LiLaHfTiO6 (F-43m), at 5 gigapascals by r2SCAN meta-GGA → conduction-band effective mass 0.65 m_0
BAlAsBi (R3m), fixed BAlAsSb cell by PBE+D3(BJ) → calculated E_g 0.45 eV
B1 PbSe, uniaxial strain ∥ [110]: -1.6% by mBJ → calculated E_g 0.71 eV [lab value: unstrained PbSe (NaCl type, Fm-3m): band gap 0.26 eV (at L)]
CsGa7 (R-3m), uniaxial strain ∥ [0001]: +2% by DFT-LDA → volume 22.2 Å³/atom [lab value: unstrained CsGa7 (R-3m): volume 22.97 Å³/atom (diffraction)]
PbMg2SeTe2 (Imm2) by mBJ → conduction-band effective mass 0.75 m_0
CoTeO3 (Pnma) by PBE+U → volume 12.3 Å³/atom
BaSrTi2O6 (P4/mmm), at 3 gigapascals by rigid-ion Morse (force field) → volume 12.2 Å³/atom
RuNiCuAl (P4mm), uniaxial strain ∥ [001]: +2% by r2SCAN meta-GGA → DOS within ~0.2 eV of E_F 0.930 states/eV per atom, Fermi velocity averaged over the Fermi surface 2.748 10⁵ m/s
Sr2TiPbO6 (Amm2), at 3 gigapascals by DFT (PBE) → d_max from Sr to its first coordination shell 2.953 Å, relative volume variation -3.162 %
CsCdClI2 (Pmmm), biaxially strained by +0.5% in the (010) plane by DFT (PBE) (remark: doubtful) → direction-averaged hole mass m_h (harmonic mean) 0.639 m_0
Mg3Be3Zn2S8 (C2/m), at 8 GPa by DFT (PBE) → d_max from Mg to its first coordination shell 3.299 Å, relative volume variation -17.19 %
Cu3Ni (Pm-3m) by EAM (force field) → volume 11.6 Å³/atom
In3BN4 (Cmc21) by PET-OMat-S+D3(BJ) (machine-learned potential) → G_VRH 71.25 GPa, Hill Young's modulus E_H 184.4 GPa, ν (Hill average) 0.294, longitudinal sound velocity v_l (polycrystalline) 5.965 km s⁻¹, aggregate shear-wave velocity V_S 3.219 km s⁻¹, Debye temperature from elastic wave velocities 462.0 K
Cd2SeTe (R3m), +3% biaxial strain in the (0001) plane by PBE+D3(BJ) → volume 33.0 Å³/atom
Ga3InAlN5 (Cm) by DFT (PBEsol) → direction-averaged hole mass m_h (harmonic mean) 0.582 m_0
GaSbTe3 (Cc) by DFT (PBE) → ΔE_f -0.15 eV/atom
RbBiO2 (C2/c) by DFT (PBE) → average distance from the Rb site to its 6 nearest neighbors 3.019 Å
umangite (Cu3Se2), shear strain of +4.5% between the [001] and [110] directions by DFT-LDA → DOS within ~0.2 eV of E_F 0.777 states/eV per atom
Bi2Pd (I4/mmm), biaxially strained by +1.2% in the (001) plane by PBE+D3(BJ) (remark: without LO-TO splitting) → highest-frequency Γ mode without LO–TO splitting 105 cm^-1
PbBi2Te4, atomically thin sheet by HSE06 hybrid DFT → IP 5.82 eV
Sc2ZnPb (P4/mmm), +1.5% uniaxial strain along [100] by PET-OMat-S (machine-learned potential) → frequency of the lowest Γ-point optical mode (negative values denote imaginary frequencies) 78.86 cm^-1
B2 ScAl, biaxially strained by -1.5% in the (001) plane by PW91 → DOS within ~0.2 eV of E_F 0.407 states/eV per atom, Fermi velocity averaged over the Fermi surface 4.385 10⁵ m/s
AlCu (P-1) by r2SCAN meta-GGA (remark: doubtful: it includes the strain energy of another functional's geometry) → ΔE_f -0.23 eV/atom [lab value: AlCu (η2, C2/m): formation enthalpy -39.9 kJ/mol]
tetragonal WSi2 (I4/mmm), uniaxial strain ∥ [100]: -1.5% by optB88-vdW → volume 13.7 Å³/atom [lab value: unstrained WSi2 (I4/mmm): volume 13.48 Å³/atom (diffraction)]
Zn2SeTe (P-4m2) by HSEsol → calculated E_g 1.87 eV [lab value: ZnSe0.5Te0.5 (alloy, F-43m): band gap 2.12 eV]
HfSSe, atomically thin sheet by DFT (PBE) → ΔE_f -1.46 eV/atom
Rb2TaNbO6 (Pmm2), at 10 gigapascals by r2SCAN meta-GGA → volume 12.6 Å³/atom
LaCrTeO6 (P-31c), +2.25% axial strain along [11-20] at fixed cross-section by r2SCAN meta-GGA → calculated E_g 2.50 eV
Co2Ru2GeSi3 (Pm) by SevenNet-l3i5 (machine-learned potential) → G_VRH 68.43 GPa, Hill Young's modulus E_H 182.7 GPa
ZnSnBr6, sheet, +2% biaxial strain in its plane by RPBE+D3 (remark: doubtful: the differences between the cells may be largely numerical noise or rounding) → direction-averaged hole mass m_h (harmonic mean) 2.335 m_0
Nb2TaCo3 (Cm) by DFT (PBEsol) → D_calc 10.85 g/cm³, avg. NN distance r_NN 2.490 Å, lattice constant a 11.95 Å, lattice parameter b 3.394 Å, unit-cell parameter c 8.206 Å, β (conventional cell) 91.72 °
CoAuIn4 (R-3m) by DFT (PBE) → DOS within ~0.2 eV of E_F 0.601 states/eV per atom